DFT results

At the r²SCAN level, Al1 W3 [Pm-3n] shows a volume of 15.4 Å3/atom.

According to PBE+U, Ga1 Gd1 Sb2 [P6/mmm] has a volume of 26.3 Å3/atom.

At the revTPSS level, Al2 Ga2 In1 Sb5 [Cm] shows a volume of 30.2 Å3/atom.

At the GGA-PBE level, WZ gallium(III) arsenide shows a volume of 23.7 Å3/atom. In the lab, GaAs (F-43m) shows a volume of 22.59 Å³/atom (diffraction).

At the GGA-PBEsol level, ordered Sn0.25Si0.75 [P-4m2] ((110)-plane biaxial strain: -1%) shows a volume of 23.0 Å3/atom.

According to GGA-PBEsol, Mg1 Te3 [P-421m] has a volume of 32.8 Å3/atom.

At the GGA-PBEsol level, C1 N1 Ti2 [P4/mmm] (ε_[100] = +1%, uniaxial) shows a volume of 9.6 Å3/atom.

According to r²SCAN+rVV10, Cd3 Y1 [Fm-3m] (under 2 GPa) has a volume of 21.7 Å3/atom. Measurements on Cd3 Y1 (Fm-3m) at ambient pressure find a volume of 25.45 Å³/atom (diffraction).

At the GGA-PBE level, Au3 Bi2 In3 N2 [P4mm] shows a volume of 22.2 Å3/atom.

At the r²SCAN level, B4 Co3 Fe1 Y2 [C222] shows a volume of 11.9 Å3/atom.

According to GGA-PBEsol, cubic perovskite lanthanum aluminum oxide ((001)-plane biaxial strain: -0.75%) has a volume of 10.7 Å3/atom. In experiments on unstrained LaAlO3 (Pm-3m), the volume is 11.11 Å³/atom (diffraction).

At the DFT-LDA level, Rh3 Th1 [Pm-3m] shows a volume of 16.5 Å3/atom. In the lab, Rh3 Th1 (Pm-3m) shows a volume of 18.17 Å³/atom (diffraction).